Simulation summary

We ran PBE on MgNiGa4 [I4/mcm] and found that its formation energy from the elements is -0.2 eV atom⁻¹.
When Zr₃SiO₈ [R3̄m] is calculated with LDA, the volume per atom is 10 Å^3/atom.
We ran PBE0 on TaNb₂N₃ [R32] (remark: doubtful: the k-points may have missed a band edge, or a crossing of bands) and found that its calculated E_g is 0.6 eV.
When Tm₄CdHgS₈ [F4̄3m] is calculated with TPSS (remark: doubtful), the density of states within about 0.4 eV of the Fermi energy is 1.168 states/eV per atom and the electron spin polarization in an energy window around E_F is -87.40 %.
We ran PBE on HgSiN₂ [P3m1] (under 2.5 GPa pressure) (remark: doubtful) and found that its density of states within about 0.2 eV of the Fermi energy is 0.084 states/eV per atom.
Experiment gives unstrained CeSi (Pnma) a volume of 24.42 Å³/atom (diffraction). We ran CHGNet 0.3.0 (machine-learned potential) on CeSi [Pnma] (-2% uniaxial strain along [010]) and found that its volume per atom is 23 Å^3/atom.
Experiment gives MnS (F-43m) a volume of 21.95 Å³/atom (diffraction). When manganese(II) sulfide (MnS) [I4̄m2] is calculated with r2SCAN, the volume per atom is 21 Å^3/atom.
We ran MACE-MPA-0 (machine-learned potential) on BeAu₄S₆ [R3̄m] and found that its lowest optical phonon frequency at Γ (imaginary shown as negative) is -200.0 cm^-1.